DFT (r2SCAN) run on Al₃B₄HfMg₄ [#156] finished: hyperbolic window width ΔE = 0.00 eV, chroma = 4, CIE L* = 93, a* (+ red, − green) = -1, CIELAB b* = 4, minimum plasma frequency over polarization directions = 3.94 eV
r2SCAN+rVV10 run on I₂LiNa [#26] finished: formation energy from the elements = -1.36 eV/atom
DFT-PBEsol run on NiSiY [#187], wavelength: 633, thickness: 10 finished: minimum plasma frequency over polarization directions = 4.68 eV, ratio of the two largest principal plasma energies (smaller/larger) = 0.86, optical reflectance for 633 nm light = 59 %, plasmonic figure of merit −ε′/ε″ at 633 nm = 0.52, CIE L* = 79, a* (+ red, − green) = -4
r2SCAN+rVV10 run on C₃I₁₀Y₈ [#12] finished: V/N = 29.8 Å^3/atom
DFT (r2SCAN) run on Be₂PtRu [#225] finished: mass density = 11.96 g/cm3, E_compound − E_competing phases = 64 meV per atom, E_coh = 5.42 eV/atom, density of states at the Fermi level = 0.65 per eV per atom
r2SCAN+rVV10 run on Ca(IO3)2 [P21/c] finished: computed band gap = 3.60 eV
DFT (r2SCAN) run on PtV₇ [#200] finished: formation energy from the elements = -0.27 eV/atom
hybrid DFT (HSE06) run on CaLi₂O₂ [#164] finished: computed lowest direct bandgap = 6.66 eV, mass density = 2.74 g/cm3, E_compound − E_competing phases = 27 meV per atom
DFT (r2SCAN) run on Ca₂ScSi₂ [#127] finished: V/N = 23.9 Å^3/atom
r2SCAN+rVV10 run on CaHSi [#63] finished: mass density = 2.31 g/cm3, E_compound − E_competing phases = 69 meV per atom, E_coh = 3.63 eV/atom, density of states at the Fermi level = 0.22 per eV per atom
r2SCAN with independent particles and r2SCAN's gap, at long wavelengths run on As₂Ba₃O₂Zn₂ [#166] finished: zero-frequency birefringence at the independent-particle level = 0.054, independent-particle refractive index in the long-wavelength limit = 2.84
anisotropic Eliashberg theory in PBEsol run on TiMo2AlC2 [P63/mmc] finished: anisotropic Eliashberg Tc = 1.5 K
DFT (r2SCAN) run on CaLu₂Pd₃ [#123] finished: average 700–1350 nm optical absorption per particle volume for a small spherical nanoparticle in water = 4.5 μm² per μm³, average 400–700 nm optical absorption per particle volume for a small spherical nanoparticle in water = 39.7 μm² per μm³
strained cells' stresses (r2SCAN) run on AlCuS₄Zn₂ [#121], temperature: 300, bands: hse06, carriers: holes, doping: 19 finished: AMSET input longitudinal modulus = 132 GPa
hybrid DFT (HSE06) run on Li2Te [P-43m] finished: magnetization M = 0.00 μB per atom
DFT-PBEsol run on BaMg7Hg2 [P4/mmm] finished: mass density = 4.91 g/cm3, density of states at the Fermi level = 0.38 per eV per atom
DFT (r2SCAN) run on Pd₄Y₃ [#148] finished: formation energy from the elements = -0.93 eV/atom [observed: formation enthalpy -649.6 kJ/mol (powder, direct synthesis calorimetry at 1473 K)]
r2SCAN+rVV10 run on lanthanum sesquichloride (La₂Cl₃) [#139] (remark: the magnetic order is undecided) finished: largest atom-resolved magnetic moment = 0.16 Bohr magnetons, saturation magnetisation μ_0M_s = 0.07 T, magnitude of the spin polarization at the Fermi level = 35 %, energetic preference for ferromagnetism over the lowest-lying alternative ordering = 39 meV per magnetic atom
DFT (r2SCAN) run on cadmium dithiocyanate (Cd(SCN)₂) [#14] finished: static relative permittivity = 11.8
DFT (r2SCAN) run on Po₆SrTe₂ [#129] finished: magnetization M = 0.00 μB per atom
r2SCAN+rVV10 run on antimonyl iodide (SbOI) [#62] finished: V/N = 26.9 Å^3/atom
anisotropic Eliashberg theory in PBEsol run on BaGa₂Tl₂ [#139] finished: anisotropic Eliashberg Tc = 0.2 K
hybrid DFT (HSE06) run on anti-La2O3-type trimagnesium dinitride finished: formation energy from the elements = -0.65 eV/atom [observed: Mg3N2 (Ia-3): formation enthalpy -461.1 kJ/mol (298 K)]
hybrid DFT (HSE06) run on Br₃Cl₃Sn₂ [#146] finished: computed band gap = 2.26 eV